{"formula": "ordered Mg0.5Zn0.5Se", "sg": "R-3m, #166", "xc": "HSE06@PBE", "calculated smallest direct gap [eV]": 1.455}
{"formula": "ordered WS1.75Se0.25", "sg": "Cm, #8", "xc": "PBE+D3(BJ)", "volume [Å³/atom]": 17.7}
{"formula": "SnPtSe4", "case": "ultrathin sheet", "xc": "PBE", "electron affinity [eV]": 4.58}
{"formula": "RhPtNi3Al10", "sg": "Pm, #6", "xc": "MACE-MPA-0 (machine-learned potential)", "shear modulus (Hill average) [GPa]": 56.66, "Young's modulus (Hill average) [GPa]": 147.6}
{"formula": "HoB2", "sg": "P6/mmm", "xc": "r²SCAN", "net magnetic moment [μB/atom]": 1.32, "measured": "net moment = 3 μB/atom (in a field of 5 T, at 2 K, by magnetisation, on a single crystal)"}
{"formula": "In2NSb", "sg": "Cm, #8", "case": "-1.2% uniaxial strain along [100]", "xc": "PBEsol", "lattice constant a [Å]": 13.04, "lattice constant b [Å]": 3.943, "lattice constant c [Å]": 7.281, "density [g/cm³]": 6.580, "mean distance to the nearest neighbour [Å]": 2.326, "shortest distance from N to its first shell of neighbours [Å]": 2.150}
{"formula": "CaF2", "sg": "Fm-3m", "case": "+2% biaxial strain in the (001) plane", "xc": "WC", "lowest optical phonon at the zone centre (negative if imaginary) [cm⁻¹]": 246.1}
{"formula": "MnCoGe", "sg": "P63/mmc, #194", "case": "+2% biaxial strain in the (0001) plane", "xc": "PET-OMat-S (machine-learned potential)", "volume [Å³/atom]": 12.6}
{"formula": "Rb4WS4", "sg": "P-43m, #215", "xc": "PBEsol", "density of states within about 0.2 eV of the Fermi level [states/eV per atom]": 1.077}
{"formula": "ordered Ba0.75Sr0.25Te", "sg": "Pm-3m, #221", "case": "+2% uniaxial strain along [110]", "xc": "r²SCAN", "volume [Å³/atom]": 42.9}
{"formula": "Ge4NH4Cl", "case": "sheet", "xc": "PBEsol", "height between the outermost atoms [Å]": 4.121, "lattice constant a [Å]": 4.742, "lattice constant b [Å]": 6.797, "mean distance from the H site to its 2 nearest neighbours [Å]": 1.776}
{"formula": "GaAl2Sb3", "sg": "P3m1, #156", "xc": "r²SCAN", "elastic constant C33 [GPa]": 111.6, "elastic constant C44 [GPa]": 29.24, "Poisson's ratio (Hill average)": 0.251, "Vickers hardness (empirical estimate) [GPa]": 4.957, "longitudinal speed of sound in a polycrystal [km/s]": 4.626, "transverse speed of sound in a polycrystal [km/s]": 2.668}
{"formula": "yttrium scandate", "sg": "R-3, #148", "xc": "PBE0", "calculated smallest direct gap [eV]": 7.092}
{"formula": "α-quartz silica", "sg": "P3121, #152", "case": "-3% biaxial strain in the (0001) plane", "xc": "PET-OMat-S (machine-learned potential)", "energy relative to the unstrained cell [meV/atom]": 7.379, "mean in-plane stress, positive in tension [GPa]": -3.015}
{"formula": "CLYC (CLYC)", "case": "-1% uniaxial strain along [110]", "xc": "r²SCAN", "static dielectric constant": 9.4}
{"formula": "WMo3O8", "sg": "P-6m2", "case": "+2% uniaxial strain along [1-100], other dimensions held", "xc": "rev-vdW-DF2", "calculated band gap [eV]": 0.30}